NaBeAs (P63/mmc) by GGA-PBEsol => volume 18.6 Å³/atom [experiment: volume 18.85 Å³/atom (diffraction)]
AsClMg<sub>2</sub> (No. 156), Se-on-Cl substitution (Se<sub>Cl</sub>), (0001) biaxial strain ε<sub>∥</sub> = -1.2% (ordered-cell indexing), 25% Se by GGA-PBEsol => lattice constant a 3.984 Å, lattice constant c 6.668 Å, mean distance from the doped site to its nearest neighbour 2.505 Å, change in volume per atom 2.012 %
AsBi<sub>3</sub>Ca<sub>2</sub>Mg<sub>4</sub> (No. 156), In-on-Mg substitution (In<sub>Mg</sub>) (site 3 of 4), doped with 8.33% indium by PBEsol0 (remark: doubtful: the moment doesn't fit the electron count, so bands are partly filled on this k-mesh) => theoretical widest gap near the Fermi level 0.624 eV, theoretical gap between filled and empty levels 0.000 eV, net spin moment of the cell 0.502 μB, largest spin moment on one atom 0.090 μB
LiNbO<sub>3</sub> (lithium metaniobate) (No. 15) by r²SCAN => formation energy -2.74 eV/atom [experiment: LiNbO3 (R3c): formation enthalpy -1338 kJ/mol]
galena (lead monosulfide), neutral native S interstitial (S<sub>i</sub>), 32-atom supercell, Pb-rich conditions by MS2 (remark: doubtful: it includes the strain energy of another functional's geometry) => formation energy 3.27 eV
rh-diindium trioxide, neutral O-site vacancy (V<sub>O</sub>), 30-atom supercell by GGA-PBE => mean outward shift of the defect site's first shell of neighbours -0.051 Å, largest shift of a host atom 0.205 Å
barium molybdenum sulfide (BaMoS<sub>4</sub>) (No. 88) by GGA-PBEsol => theoretical band gap 0.93 eV
GeS<sub>2</sub>Sb<sub>2</sub>Te<sub>2</sub> (No. 160) by rVV10 => elastic constant C13 23.18 GPa, elastic constant C33 42.67 GPa, elastic constant C44 21.65 GPa, Poisson's ratio (Hill average) 0.269
α-NaFeO2-type potassium bismuth disulfide, (11-20) surface, 10.4 Å slab by GGA-PBEsol => theoretical band gap 1.14 eV [experiment: KBiS2 (R-3m): optical gap 1.55 eV (at room temperature, by diffuse reflectance, on a powder)]
Al6As4BiSb (C222) by GGA-PBEsol => density 4.351 g/cm³, mean distance to the nearest neighbour 2.513 Å, lattice constant a 5.863 Å, lattice constant b 17.59 Å, lattice constant c 5.864 Å, mean distance from Bi to its 4 nearest neighbours 2.673 Å
cuprite (red copper oxide), (111) surface, 7.5 Å slab by vdW-DF-C09 => ionization potential 4.96 eV [experiment: ionisation energy 5.62 eV (cuprite, simple cubic, (111) face, 300 K, photoemission with 6 eV laser light)]
RuB<sub>2</sub> (ruthenium diboride), (100) slab, ~7 Å thick, outermost Ru replaced by Ir by LDA => density of states within about 0.2 eV of the Fermi level 0.311 states/eV per atom
rhombohedral AlBiO<sub>3</sub> (No. 161) by GGA-PBEsol => lattice constant a 5.362 Å, lattice constant c 13.25 Å, density 8.575 g/cm³, mean distance to the nearest neighbour 1.974 Å, shortest distance between two atoms 1.882 Å [experiment: a = 5.375, c = 13.391 Å (powder), density 8.201 g/cm³ (perovskite, from unit-cell volume)]
titanium chromium carbide (TiCrC<sub>2</sub>) (No. 166), neutral Ti-site vacancy (V<sub>Ti</sub>), 28-atom simulation cell, with respect to the elemental phases by r²SCAN => formation energy 5.37 eV
laitakarite (Bi<sub>4</sub>Se<sub>3</sub>), neutral Bi-site vacancy (V<sub>Bi</sub>) (next to 6 Se), 28-atom supercell by PBE+D3(BJ) => mean outward shift of the defect site's first shell of neighbours 0.052 Å, largest shift of a host atom 0.305 Å
corundum-type dirhodium trioxide, (0001) surface, 9.4 Å slab by RPBE => ionization potential 4.86 eV
CGeSi<sub>2</sub> (No. 156) by r²SCAN => density of states within about 0.2 eV of the Fermi level 0.126 states/eV per atom
W2NbCrN4 (P3m1), S substituting for N (site 6 of 8), 4.17% S by r²SCAN => density of states within about 0.4 eV of the Fermi level 0.442 states/eV per atom
BiLi<sub>6</sub>Sb (No. 166), (0001) biaxial strain ε = -0.5% (a {111} plane of the underlying cubic structure) by GGA-PBEsol => lattice constant a 4.621 Å, lattice constant c 22.84 Å
Ag-Cu-Sn compound AgCu<sub>2</sub>Sn (No. 59), (100) surface, 4.4 Å slab by GGA-PBEsol => work function 4.60 eV
PtPdGeSi (Pm), Ga substituting for Ge (site 2 of 2), 12.5% Ga by r2SCAN+rVV10 => density of states within about 0.4 eV of the Fermi level 0.256 states/eV per atom
CdO (cadmium monoxide) (No. 136), N-on-O substitution (N<sub>O</sub>), 1 of 16 replaced by SevenNet-l3i5+D3(BJ) (machine-learned potential) => substitution energy 4.01 eV
Ge<sub>4</sub>SeSnTe<sub>4</sub> (No. 160), (11-20) surface, 6.3 Å slab by GGA-PBEsol => surface energy 0.45 J/m2
α-tungstia (No. 130) by GGA-PBE => formation energy -2.16 eV/atom [experiment: WO3 (P21/c): formation enthalpy -2.17 eV/atom]
AsCNb<sub>2</sub> MAX phase (No. 194) by vdW-DF-cx => density of states within about 0.4 eV of the Fermi level 0.358 states/eV per atom
cobalt nickel oxide (CoNi<sub>2</sub>O<sub>3</sub>) (No. 164) by rigid-ion Morse (force field) => volume 9.3 Å³/atom
chromium niobium carbide (CrNbC<sub>2</sub>), (11-20) slab, ≈7-Å-thick layer with the outermost Cr substituted by Zr, indices in the ordered crystal's lattice basis by GGA-PBE (remark: doubtful) => mean distance to the nearest neighbour 2.078 Å, height between the outermost atoms 6.206 Å, distance from a replaced site to the nearest atom of the rest of the film 2.186 Å
Fe3N (P6322), neutral C interstitial, 24-atom cell by GGA-PBEsol => density of states within about 0.4 eV of the Fermi level 0.954 states/eV per atom, spin polarisation near the Fermi level -39.95 %, net spin moment of the cell 30.88 μB, largest spin moment on one atom 2.009 μB
AlGa<sub>4</sub>N<sub>3</sub>P<sub>2</sub> (No. 160), (11-20) surface, 5.1 Å slab by GGA-PBEsol => mean distance to the nearest neighbour 2.009 Å, distance between the film's outermost nuclei 4.458 Å, shortest distance between two atoms 1.816 Å
AsGa<sub>2</sub>InSb<sub>2</sub> (No. 8) by GGA-PBEsol => theoretical gap between filled and empty levels 0.000 eV
ZrRuP (zirconium ruthenium phosphide) (No. 62) by PET-MAD-S 1.6 (machine-learned potential) => formation energy -1.24 eV/atom
Li (elemental lithium), (0001) slab, ~10 Å thick, outermost Li replaced by Au by LDA => work function 4.83 eV